First-principles data

formula, symmetry, system, functional, remark, result, observed
MnNbAs₂, P3̄m1, "(112̄0)-oriented surface, 5.1 Å thin film", DFT (PBEsol), -, surface energy 1.63 J/m2, -
monoclinic cobalt diantimonide, P2₁/c, "(001)-oriented surface, 5.8 Å thin film", DFT (PBEsol), -, work function 4.28 eV, -
ZrVSi, P4/nmm, "(100)-oriented surface, 11.1 Å thin film", PET-OMat-S (machine-learned potential), -, surface energy 2.37 J/m2, -
Pt₂Al₃, P3̄m1, "neutral O interstitial defect, 30-atom cell, Pt-rich growth conditions", DFT (PBEsol), -, formation energy -1.21 eV, -
BaSrBi5Sb, P4/mmm, -, DFT (PBEsol), -, computed band gap 0.00 eV, -
chalcopyrite magnesium silicon nitride, -, "(110)-oriented surface, 9.8 Å thin film", HSE06@PBE, -, computed smallest direct gap 4.141 eV, "MgSiN2 (Pna21): smallest direct gap 6.35 eV (film, optical transmittance)"
GeSiN₂O, P2₁, "(001)-oriented surface, 4.8 Å thin film", HSE06@PBE, -, ionization energy 7.42 eV, -
Ta₂VCo₆Ni₃, R3m, -, DFT (PBEsol), -, formation energy -0.29 eV/atom, -
tetragonal tungsten disilicide, -, "substitutional vanadium impurity at the W site, 20% V doping", r2SCAN meta-GGA, -, density of states within about 0.4 eV of the Fermi level 0.215 states/eV per atom, -
CdZnIn₄O₈, F4̄3m, "substitutional N impurity at the O site (next to 3 In and 1 Zn), 12.5% N doping", TASK, -, net spin moment of the cell 1 μB; largest spin moment on one atom 0.304 μB, -
galena (lead sulfide), -, "(110)-oriented surface, 16.7 Å thin film", RPBE, doubtful: it includes the strain energy of another functional's geometry, surface energy 0.15 J/m2, -
D03 Mg₃La, -, "substitutional Zr impurity at the La site, substitution level 1/8", DFT (PBEsol), doubtful, density of states within about 0.4 eV of the Fermi level 0.519 states/eV per atom, -